Computed values

Pd₅CoTi₂ (space group I4/mmm) (double counting: fixed, bands: pbesol, kelvin: 600) was studied in PBEsol+DMFT at 600 K with a fixed double counting, where its magnetic-ion share of the DMFT DOS at the gap edge where that share is smaller (0 if gapless or if a wide band sets the gap) equals 0.00 %.
Within r2SCAN+rVV10, Mo₂WO₇ (space group Pc) is found to have a ρ of 7.05 g/cm³, an energy above the lowest-energy combination of other phases of 23 meV atom⁻¹, a cohesive energy (E_coh) of 6.24 eV/atom and a total DOS at the Fermi energy of 0.15 per eV per atom.
Within HSE, 2H β-copper(I) thiocyanate is found to have a theoretical bandgap energy of 3.20 eV. When it is measured, the band gap is 3.6 eV.
BaY2Mg2C3 (space group P-1) was studied in r²SCAN, where its enthalpy of formation equals -0.24 eV/atom.
The (01-12) surface of α-Fe2O3 (space group R-3c) was studied in r2SCAN+U, where its E_surf equals 1.32 J m⁻². In experiments on Fe2O3 (haematite, R-3c), the mean surface energy is 1.357 J/m² (surface free energy in vacuo).
Within r2SCAN+rVV10, TaSnGaS₅ (space group P3̄) is found to have a ρ of 5.06 g/cm³, an energy above the lowest-energy combination of other phases of 60 meV atom⁻¹, a cohesive energy (E_coh) of 4.59 eV/atom and a total DOS at the Fermi energy of 0.17 per eV per atom.
Bi₂VLu (space group P3̄m1) was studied in r2SCAN+rVV10 (remark: the magnetic order is undecided), where its largest atom-resolved magnetic moment equals 2.36 Bohr magnetons, its magnetisation μ0M equals 0.00 T, its magnitude of the spin polarisation of the Fermi-level density of states equals 0.00 % and its magnetic energy difference ΔE = E_other − EFM (lowest-energy other order) equals -2 meV per magnetic atom.
MnZrP₂S (space group P2₁/m) was studied in r2SCAN+rVV10, where its enthalpy of formation equals -1.09 eV/atom.
VSCl (space group C2/m) was studied in r2SCAN+rVV10, where its elastic shear modulus equals 22 GPa and its Young modulus equals 55 GPa.
HfAg₂SiO₅ (space group Pna2₁) was studied in r²SCAN, where its V/N equals 12.7 A^3/atom.
Within r2SCAN+U, V₃O₄ (space group P2) is found to have a ρ of 4.86 g/cm³, an energy above the lowest-energy combination of other phases of 49 meV atom⁻¹ and a total DOS at the Fermi energy of 0.05 per eV per atom.
Be₄LiP₃ (space group Cmcm) was studied in r²SCAN, where its theoretical bandgap energy equals 1.13 eV.
Rh₂AlFeCu₂O₇ (space group R3m) was studied in r2SCAN+U+rVV10, where its bulk modulus K equals 197 GPa.
ReAlO₄ (space group I4₁md) was studied in r²SCAN, where its magnetic moment per atom equals 0.00 μ_B/atom.
CuNi₃Co₃ (space group Pmma) was studied in r²SCAN, where its enthalpy of formation equals 0.00 eV/atom.
GaFeMn₂ (space group Imm2) was studied in r²SCAN, where its enthalpy of formation equals -0.12 eV/atom.